Within DFT (PBE), neutral antisite phosphorus on the gallium sublattice in Ga₄P₃N in P4̄3m, no. 215 (supercell of 32 atoms) (remark: doubtful) is found to have a density of states within about 0.4 eV of the Fermi level of 0.035 states/eV per atom.
HfSiS in P4/nmm, no. 129 was studied in PET-OMat-S (machine-learned potential), where its formation energy equals -1.1 eV/atom.
Within DFT (PBEsol), Co₃La₂(110) surface in Cmce, no. 64 (d_slab = 6.4 Å) is found to have a magnetic moment of 0.3 μB/atom.
Within hybrid DFT (HSE06), the (010) surface of Mg3ZnO4 in C2/m (6.0 Å film) is found to have a calculated band gap of 3.0 eV.
Ge3C in P3m1 was studied in PET-OMat-S (machine-learned potential), where its lowest optical phonon at the zone centre (negative if imaginary) equals 76.16 cm⁻¹.
The (111) surface of NbIr3 in Pm-3m (9.1 Å film) was studied in DFT (PBE), where its mean distance to the nearest neighbour equals 2.665 Å, its distance between the film's outermost nuclei equals 6.680 Å and its shortest distance between two atoms equals 2.628 Å.
Within DFT (PBEsol), AlBNAs(112̄0) surface in R3m, no. 160 (d_slab = 8.1 Å) is found to have an ionization potential of 4.9 eV.
Within DFT-LDA, α-GeSe is found to have a volume of 21 Å³/atom. In the lab, GeSe (Pnma) shows a volume of 22.91 Å³/atom (diffraction).
Mg₂PdPt(010) surface in C2/m, no. 12 (d_slab = 6.0 Å) was studied in DFT (r2SCAN), where its density of states within about 0.2 eV of the Fermi level equals 0.380 states/eV per atom.
rock-salt ScSb(110) surface in Fm3̄m, no. 225 (d_slab = 10.2 Å) was studied in DFT (PBEsol) (remark: doubtful: it includes the strain energy of another functional's geometry), where its surface energy equals 1.2 J/m2.
A freestanding sheet of ordered ZrS₀.₅Se₁.₅ in Cm, no. 8 (1-layer-thick film) was studied in r2SCAN+D3(BJ), where its hole mass (harmonic mean over directions) equals 0.213 m_e.
Within DFT (PBEsol), LiAgH₄N₂ in Fdd2, no. 43 is found to have a calculated band gap of 2.7 eV.